Compound	Space group	System	Theory	Remark	Result	experiment
Pt3Er5	P63/mcm, #193	compare: mixture	RPBE against the same mixture	-	ΔE_RPBE vs. competing-phase mixture 26 meV/atom	-
2H-GaS	-	-	optB86b-vdW	-	theoretical band gap 1.6 eV	band gap = 2.59 eV (beta polytype, hexagonal, 77 K)
L21 GaZrNi2	-	-	r2SCAN meta-GGA	-	theoretical band gap 0.0 eV	band gap = 0 eV (a metal, no gap)
MgYNaCl6	C2, #5	-	r2SCAN+rVV10	-	atomic volume 26 Å3/atom	-
WP2	Cmc21	(111) surface	DFT (PBE)	-	surface energy 1.6 J/m^2	-
Bi2Pd3Cs	P-3m1, #164	-	r2SCAN+rVV10	-	atomic volume 27 Å3/atom	-
LuIr4B4	I41/acd	-	r2SCAN meta-GGA	-	enthalpy of formation -0.5 eV per atom	-
YGd3O6	R-3, #148	-	r2SCAN meta-GGA	-	magnetization M 0.0 μ_B/atom	-
CeLa2O5	R-3m, #166	-	r2SCAN meta-GGA	-	enthalpy of formation -3.7 eV per atom	-
Sc2CuKTe4	P2/m, #10	-	r2SCAN+rVV10	-	atomic volume 28 Å3/atom	-
half-Heusler LiInGe	F-43m	-	r2SCAN+rVV10	-	atomic volume 21 Å3/atom	-
AcPdAlSi2	I4mm	-	r2SCAN meta-GGA	-	atomic volume 20 Å3/atom	-
TiTe3	P21/m, #11	-	r2SCAN+rVV10	-	interlayer sliding barrier 2.29 meV/Å^2; barrier height for layer gliding (at the higher-barrier gap where there are two) 2.29 meV/Å^2	-
AlYCaO4	I4mm, #107	-	r2SCAN meta-GGA	-	magnetization M 0.0 μ_B/atom	-
Ni2KAs2(1 0 3) surface	I4/mmm, #139	no spin	r2SCAN meta-GGA	perhaps lowered by a distortion	surface energy 0.5 J/m^2	-
ReP2	C2/m	-	r2SCAN meta-GGA	-	magnetization M 0.0 μ_B/atom	-